- AlGaO<sub>3</sub> (space group R3c, rhombohedral): RPBE (remark: doubtful: it includes the strain energy of another functional's geometry) formation enthalpy -2.15 eV/atom
- CaCd<sub>2</sub>La (space group Fm-3m, cubic), point defect Ca<sub>La</sub><sup>0</sup>, 32-atom host supercell: r2SCAN average outward movement of the atoms coordinating the defect site -0.016 Å, maximum host-atom displacement Δr<sub>max</sub> 0.029 Å
- BiGe<sub>2</sub>SbTe<sub>5</sub> (space group Cm, monoclinic), point defect Si<sub>Sb</sub>, 1/4 substitution: PBEsol calculated E<sub>gap</sub> (HOMO-LUMO) 0.000 eV
- β-HgS, (110) slab, film 16.6 angstroms in thickness: r2SCAN calculated energy gap 0.52 eV [lab value: HgS (F-43m): optical gap 0.54 eV (film, absorption edge from transmission and reflection)]
- K2TaSbO6 (space group Fm-3m), F substituting for O, 1 in 24: PBEsol substitution energy 0.29 eV
- CrW<sub>4</sub> (space group R-3m, rhombohedral), (0001) slab, film 9.0 angstroms in thickness: PW91 vacuum work function 4.19 eV
- N<sub>2</sub>NbV (space group P3m1, trigonal), (11-20) slab, film 9.2 angstroms in thickness: PBEsol ⟨d<sub>NN</sub>⟩ 1.882 Å, separation of the film's two opposite outermost atomic planes 7.832 Å, minimum nearest-neighbour distance 1.814 Å
- MgSiO3 (space group R3c): LDA mean electronic dielectric constant ε<sub>∞</sub> 3.394, static refractive index n(0) averaged over directions 1.842, extraordinary minus ordinary refractive index 0.011 [lab value: MgSiO3 (Pbca): electronic permittivity 2.66 (along c, 60 K, polarised infrared reflectance); MgSiO3 (clinoenstatite): refractive index 1.66 (at 589 nm, single listed index); MgSiO3 (enstatite, Pbca): size of the birefringence 0.009 (single crystal, at 589 nm, natural mineral, gamma minus alpha)]